Simulation summary

## LiBa4Au2 [P3m1]
r2SCAN results
mean atomic volume: 44.5 A^3/atom

## Ni11P5 [P1]
r2SCAN results
highest Drude plasma frequency along any direction: 3.27 eV

## LiGe2N3 [Cmc21]
r2SCAN results
mean atomic volume: 11.0 A^3/atom

## ordered Ga0.5Al0.5As [P-4m2]
r2SCAN results
net spin moment: 0.00 μ_B/atom

## cadmium(II) telluride (CdTe)
HSE06 results
computed lowest direct bandgap: 1.49 eV
density: 5.61 g cm⁻³
formation energy with respect to competing phases: -356 meV atom⁻¹
expt.: band gap = 1.44 eV (298 K), density = 5.857 g/cm³ (cubic, 298 K, X-ray cell volume)

## CsCl-type ThBi
r2SCAN results
solar absorptivity of a planar surface: 50 %
LSPR quality factor −ε′/ε″ (λ = 555 nm): 0.00
spectral reflectance at 555 nm: 53 %
visible light transmission (VLT) at 10 nm film thickness: 16 %
reflectance difference between polarizations at 555 nm: 0 points
median-to-maximum ratio of the plasma frequencies along the three principal axes: 1

## titanium(IV) sulfide (TiS2) [R-3m]
vdW-DF3-opt2 results
mean atomic volume: 19.4 A^3/atom
expt.: TiS2 (C2/m): volume = 39.12 Å³/atom (diffraction)

## TaO2(ClO2) [P21]
r²SCAN+rVV10 results
density: 5.42 g cm⁻³
formation energy with respect to competing phases: 227 meV atom⁻¹
cohesive energy per atom: 5.16 eV per atom

## Hf4Ti2C [R-3m]
r2SCAN results
heat of formation: -0.31 eV per atom

## Cs2GeI4 [Fmm2]
HSE06 with spin-orbit coupling results
computed Eg: 1.33 eV

## SrRhH3 [Pm-3m]
PBEsol results
electron-phonon-coupling-weighted log-average phonon energy: 73.3 meV
electron–phonon coupling constant times mean square phonon energy: 1932 meV²

## infinite-layer CaCuO2
r2SCAN results
density: 4.83 g cm⁻³
formation energy with respect to competing phases: -11 meV atom⁻¹
density of states at the Fermi level: 0.03 per eV per atom

## Ca3GeS4 [R3m], start: r²SCAN
G₀W₀@r²SCAN results
G0W0-corrected r2SCAN minimum direct band gap: 2.03 eV
offset of the smallest direct gap above the band gap in G0W0 starting from r2SCAN: 0.00 eV

## CsPdTe2 [C2/m], temperature: 300
Boltzmann equation in PET-MAD, on a structure that the potential relaxed and DFT didn't results
average lattice thermal conductivity at 300 K from the Boltzmann transport equation with a machine-learned potential: 0.27 W m⁻¹ K⁻¹
κL along the highest-κL direction (BTE, MLIP, 300 K): 0.37 W m⁻¹ K⁻¹
lowest directional lattice thermal conductivity at 300 K from the Boltzmann transport equation with a machine-learning interatomic potential: 0.16 W m⁻¹ K⁻¹
ratio of maximum to minimum directional lattice thermal conductivity at 300 K from the Boltzmann transport equation with a machine learning interatomic potential: 2.31
κL,avg (300 K, isotopically pure, BTE, MLIP): 0.27 W m⁻¹ K⁻¹
average phonon broadening relative to mode frequency at 300 K from the BTE with a machine-learning force field: 6.9 %

## BaPdH3 [I4/mcm]
r2SCAN results
density: 6.22 g cm⁻³
formation energy with respect to competing phases: -30 meV atom⁻¹
cohesive energy per atom: 3.19 eV per atom
density of states at the Fermi level: 0.16 per eV per atom

## Li3Au(OH)2 [Pmmn]
r²SCAN+D4 results
heat of formation: -1.27 eV per atom